First-principles data

trigonal Zn2CdSeTe2 [#156] (+1.5% uniaxial strain along [11-20], other dimensions held) was studied in HSE06, where its calculated VBM–CBM gap equals 1.0 eV.
Within DD-PBE0, triclinic C5H7N11O6 [#2] (at 1 GPa) is found to have a calculated smallest direct gap of 4.483 eV.
orthorhombic ordered Ga0.625Al0.375As [#38] was studied in HSE06, where its calculated VBM–CBM gap equals 1.9 eV.
Within SevenNet-0 (machine-learned potential), tetragonal Al2Ni2La [#129] is found to have a ΔHf of -0.6 eV/atom.
Within PBEsol, Au2CdSiSe4 [I-42m] is found to have a ΔHf of -0.2 eV/atom.
tetragonal Ir3Co4Ti [#139] (at 9 GPa) was studied in r2SCAN (remark: doubtful), where its net spin moment equals 1.1 μB per atom.
monoclinic UCs2O2Cl4 [#12] (+4.5% biaxial strain in the (010) plane) was studied in PBEsol, where its calculated smallest direct gap equals 2.432 eV.
15R-SiC [#160] (+1.5% shear strain between [11-20] and [1-100]) was studied in PBEsol, where its hole effective mass mh* harmonically averaged over directions equals 0.706 m_0, its E_strained − E_unstrained equals 1.389 meV per atom and its shear stress equals 2.869 GPa. In the lab, unstrained SiC (α, P63mc) shows a hole mass of 1 m_e (weighted average).
Within r2SCAN, LaGa2 [P6/mmm] (+1% uniaxial strain along [1-100]) is found to have an avg. transverse strain εT of -0.204 %.
Within BEEF-vdW, NiAs-type IrSn [P63/mmc] is found to have a DOS within ~0.2 eV of EF of 0.412 states/eV per atom and an average vF of 7.378 10⁵ m/s.
cubic FeSi2 [#225] (+1.5% biaxial strain in the (111) plane) was studied in vdW-DF-cx, where its V/N equals 13 Å^3/atom. Experiment gives unstrained FeSi2 (P4/mmm) a volume of 12.47 Å³/atom (diffraction).
Within rMS-RPBEl, tetragonal AgPt2 [#139] is found to have a DOS within ~0.2 eV of EF of 1.172 states/eV per atom and an average vF of 3.394 10⁵ m/s.